HSE06 predicts that a neutral P-on-Ga antisite (P$_\text{Ga}$) (site 4 of 4) in rhombohedral As1 Ga4 In1 P4 in R3m, No. 160 (30-site supercell) has a calculated maximum gap around the Fermi energy of 0.580 eV and a calculated E$_{LUMO}$ − E$_{HOMO}$ of 0.580 eV. PBEsol gives orthorhombic Cd1 Cl3 F1 Rb2 in Immm, No. 71 a calculated maximum gap around the Fermi energy of 3.412 eV and a calculated E$_{LUMO}$ − E$_{HOMO}$ of 3.412 eV. HSE06 gives neutral interstitial Ag (Ag$_\text{i}$) in monoclinic Ag5 Br2 F3 in C2/m, No. 12 (30-site supercell) a calculated maximum gap around the Fermi energy of 0.787 eV and a calculated E$_{LUMO}$ − E$_{HOMO}$ of 0.000 eV. PBEsol0 gives trigonal Al2 As3 In1 in P3m1, No. 156 a calculated maximum gap around the Fermi energy of 2.233 eV and a calculated E$_{LUMO}$ − E$_{HOMO}$ of 2.233 eV. r2SCAN+rVV10 predicts that rhombohedral Cd5 Mg3 S8 in R3m, No. 160 has a calculated maximum gap around the Fermi energy of 2.046 eV and a calculated E$_{LUMO}$ − E$_{HOMO}$ of 2.046 eV. PBEsol gives Y substituting for Sr (Y$_\text{Sr}$) (site 2 of 2) in triclinic Hf3 O12 Sr4 Zr1 in P$\bar{1}$, No. 2 (1/8 substitution) a calculated maximum gap around the Fermi energy of 4.157 eV and a calculated E$_{LUMO}$ − E$_{HOMO}$ of 0.000 eV. TASK predicts that Si substituting for Sb (Si$_\text{Sb}$) in cubic Al4 P1 Sb3 in P$\bar{4}$3m, No. 215 (1/24 substitution) has a calculated maximum gap around the Fermi energy of 1.643 eV and a calculated E$_{LUMO}$ − E$_{HOMO}$ of 0.000 eV. Experimentally, undoped I (Cmce) has a band gap of 1.3 eV. r2SCAN+D3(BJ) gives neutral Cu in an interstitial position (Cu$_\text{i}$) in monoclinic iodine in P2/c, No. 13 (32-site supercell) a calculated maximum gap around the Fermi energy of 0.619 eV and a calculated E$_{LUMO}$ − E$_{HOMO}$ of 0.000 eV. HSE06 predicts that Hg substituting for Tl (Hg$_\text{Tl}$) in trigonal Cs1 Te1 Tl1 in P3m1, No. 156 (1/9 substitution) has a calculated maximum gap around the Fermi energy of 0.539 eV, a calculated E$_{LUMO}$ − E$_{HOMO}$ of 0.472 eV, a total magnetization of the cell of 1 μ_B and a largest on-site spin moment of 0.207 μ_B. r2SCAN+D3(BJ)-ATM gives a neutral Ti-on-Th antisite (Ti$_\text{Th}$) in monoclinic O6 Th1 Ti1 Zr1 in Cm, No. 8 (36-site supercell) a calculated maximum gap around the Fermi energy of 3.580 eV and a calculated E$_{LUMO}$ − E$_{HOMO}$ of 3.580 eV. Experiment gives undoped CdSiP2 (I-42d) a band gap of 2.2 eV. HSE06 predicts that Pb substituting for Si (Pb$_\text{Si}$) in tetragonal cadmium silicon phosphide in I$\bar{4}$2d, No. 122 (1/8 substitution) has a calculated maximum gap around the Fermi energy of 1.978 eV and a calculated E$_{LUMO}$ − E$_{HOMO}$ of 1.978 eV. Experimentally, undoped La4 O12 Ti3 (R-3) has a band gap of 3.9 eV (powder, diffuse reflectance). HISS gives Sn substituting for La (Sn$_\text{La}$) (6-fold site) in rhombohedral La4 O12 Ti3 in R$\bar{3}$, No. 148 (1/8 substitution) a calculated maximum gap around the Fermi energy of 2.601 eV, a calculated E$_{LUMO}$ − E$_{HOMO}$ of 1.619 eV, a total magnetization of the cell of 1 μ_B and a largest on-site spin moment of 0.265 μ_B. r2SCAN0 predicts that Mg5ZnO6 in R32 has a calculated maximum gap around the Fermi energy of 5.587 eV and a calculated E$_{LUMO}$ − E$_{HOMO}$ of 5.587 eV. HSE12 gives Sb substituting for Se (Sb$_\text{Se}$) in a sheet of Hg1 Se2 Te1 (1/24 substitution) a calculated maximum gap around the Fermi energy of 1.829 eV, a calculated E$_{LUMO}$ − E$_{HOMO}$ of 0.581 eV, a total magnetization of the cell of 1 μ_B and a largest on-site spin moment of 0.140 μ_B. HSE06 gives S substituting for I in RbH2SeI in Pmma (1 in 8) a calculated maximum gap around the Fermi energy of 3.183 eV, a total magnetization of the cell of 1 μ_B and a largest on-site spin moment of 0.132 μ_B. As measured, Mg2GeO4 (spinel, Fd-3m) has an optical gap of 5.1 eV (film, spectroscopic ellipsometry). PBEsol predicts that Cd substituting for Ge (Cd$_\text{Ge}$) in cubic magnesium orthogermanate in Fd$\bar{3}$m, No. 227 (1/8 substitution) has a calculated maximum gap around the Fermi energy of 2.858 eV and a calculated E$_{LUMO}$ − E$_{HOMO}$ of 0.000 eV.